Computed values

* zinc blende indium monophosphide(110), t<sub>film</sub> = 8.3 Å: LDA electron affinity 4.23 eV; vs measured: electron affinity = 4.4 eV ((110) face, derived from the photoelectric threshold)
* quartz (silicon(IV) oxide) (P3<sub>2</sub>21), (0001)-oriented surface, t<sub>film</sub> = 7.3 Å: PBEsol electron affinity 4.87 eV; vs measured: SiO2 (amorphous): electron affinity = 0.9 eV (300 K, approximate)
* Sb2Te3 (R-3m), sheet, 3 layers: PBE+D3 electron affinity 3.49 eV
* cubic V<sub>4</sub>GaS<sub>8</sub>(001), t<sub>film</sub> = 4.8 Å: PBEsol electron affinity 5.20 eV
* rhombohedral RbO<sub>3</sub>Br(11-20) (R3m), t<sub>film</sub> = 12.3 Å: WC electron affinity 2.45 eV
* monoclinic YIn<sub>2</sub>GaN<sub>4</sub>(010) (Cm), t<sub>film</sub> = 7.1 Å: r2SCAN+D3(BJ) electron affinity 3.40 eV
* trigonal MgCdZnO<sub>3</sub>(11-20) (P3m1), t<sub>film</sub> = 4.7 Å: r²SCAN electron affinity 4.05 eV
* scheelite-type strontium molybdate(VI) (I4<sub>1</sub>/a), (001)-oriented surface, t<sub>film</sub> = 6.1 Å: LDA electron affinity 3.42 eV
* tetragonal ordered Si<sub>0.5</sub>Ge<sub>0.5</sub>C(100) (P-4m2), hydrogen-terminated film, 11.0 Å thick: r²SCAN electron affinity 2.63 eV
* CaCuP (P63/mmc), (11-20) surface, 4.0 Å film: PBEsol electron affinity 2.90 eV
* indium(II) selenide (InSe), two-dimensional structure: PBEsol electron affinity 4.36 eV
* hexagonal dilithium peroxide(11-20) (P6<sub>3</sub>/mmc), t<sub>film</sub> = 4.7 Å: PBE electron affinity 2.48 eV
* Sb4SSeTe4 (C2/m), sheet, 2 layers: HSE06 electron affinity 4.26 eV
* trigonal Si<sub>3</sub>H (P-3m1), two-dimensional structure, 1-layer: WC electron affinity 3.76 eV
* 3R-zirconium(II) chloride, two-dimensional structure, 1-layer: PBE+D3(BJ) electron affinity 3.03 eV
* monoclinic HfSnO<sub>4</sub>(100) (C2/m), t<sub>film</sub> = 10.5 Å: HSE06@PBE electron affinity 4.03 eV